compound & space group & system & theory & remark & result & measured \\
\hline
Sn$_3$ZrSe$_8$ & No. 164 & nanosheet, 1 layer & r²SCAN+D3(BJ) & - & formation energy -0.59 eV/atom & - \\
(10$\bar{1}$0) NiPdSi surface & No. 189 & 10.6 Å film & PBEsol & - & surface energy 2.05 J/m2 & - \\
ThOSe & P4/nmm & (100) surface, 8.0 Å film & r2SCAN & - & ionization potential 4.84 eV & - \\
(100) epsilon-InAu$_3$ surface & - & 4.7 Å film & revPBE+D3 & - & work function 4.33 eV & - \\
YAlO3 & - & (11-20) film, about 11 Å thick, with Se for the outermost O & PBE & - & calculated band gap 2.75 eV & - \\
Pb$_2$Cs$_2$BrCl$_5$ & No. 139 & - & PBEsol & - & electron effective mass 0.23 m_e & - \\
(110) zincblende CdTe surface & No. 216 & 7.0 Å film & PBE+D3(BJ) & - & ionization potential 5.28 eV & ionisation energy = 5.8 eV ((110) face) \\
Ti3Pb & P63/mmc & - & PBEsol & - & formation energy -0.12 eV/atom & - \\
AlGaAs$_2$ & No. 31 & - & PBE & - & lattice constant a 4.056 Å; lattice constant b 7.023 Å; lattice constant c 6.677 Å & - \\
YNi2Si2 & I4/mmm & (100) surface, 3.9 Å film & PBE & - & density of states within about 0.2 eV of the Fermi level 0.700 states/eV per atom & - \\
(110) zincblende GaAs surface & No. 216 & 12.2 Å film & r2SCAN & - & ionization potential 5.20 eV & ionisation energy = 5.49 eV ((110) face, photothreshold) \\
diamond-cubic Ge & Fd-3m & - & Tersoff (force field) & - & longitudinal speed of sound in a polycrystal 5.359 km/s; transverse speed of sound in a polycrystal 3.296 km/s; elastic Debye temperature 382.9 K & longitudinal speed of sound = 5.41 km/s, transverse speed of sound = 3.26 km/s, Debye temperature = 370 K (diamond) \\
ZnV2O6 & C2 & neutral O vacancy (site 2 of 3), 36-atom cell & PBE & - & net spin moment of the cell 2 μB & - \\
InPbTe2 & R-3m & Cl substituting for Te, 12.5% Cl & PBE & - & lattice constant a 4.533 Å; lattice constant c 22.56 Å; mean distance from the doped site to its 6 nearest neighbours 3.248 Å; change in volume per atom 0.786 % & - \\
(10$\bar{1}$0) NiPd surface & No. 166 & 6.1 Å film & PBEsol & - & work function 5.06 eV & - \\
NiFeB & No. 69 & - & LAK & - & density of states within about 0.4 eV of the Fermi level 0.558 states/eV per atom; spin polarisation near the Fermi level -50.44 %; largest spin moment on one atom 2.522 μB & - \\
Al$_4$SbAs$_3$ & No. 215 & - & PBE & - & volume 25.1 Å³/atom & - \\
FeTiI$_6$ & No. 146 & - & rVV10 & - & largest spin moment on one atom 3.382 μB & - \\
(11$\bar{2}$0) GaInPAs surface & No. 156 & 4.1 Å film & HSE06@PBE & - & calculated smallest direct gap 2.569 eV & - \\
Sn$_3$ZrS$_3$Se$_5$ & No. 6 & neutral vacant S site (Va$_{S}$) (next to 1 Sn and 2 Zr), 24-atom cell & PBE+D3(BJ) & - & mean outward shift of the defect site's first shell of neighbours -0.164 Å; largest shift of a host atom 1.361 Å & - \\
Ti3Pt3GeSi2 & P3 & Hf substituting for Ti, 1 in 9 & PBE & - & lattice constant a 6.519 Å; lattice constant c 3.789 Å; mean distance from the doped site to its 15 nearest neighbours 3.018 Å; change in volume per atom 0.991 % & - \\
AlIn$_2$Sb$_2$As & No. 156 & neutral In on the Sb site (In$_{Sb}$) (next to 3 Al and 1 In), 24-atom cell, from the pure elements & r2SCAN & doubtful: it includes the strain energy of another functional's geometry & formation energy 1.92 eV & - \\
ZnHgCd$_4$Se$_3$Te$_3$ & No. 8 & - & SevenNet-l3i5 (machine-learned potential) & - & bulk modulus 38 GPa & - \\
1T-PtSe2 & P-3m1 & sheet, 1 layer & LDA & - & electron affinity 4.62 eV & - \\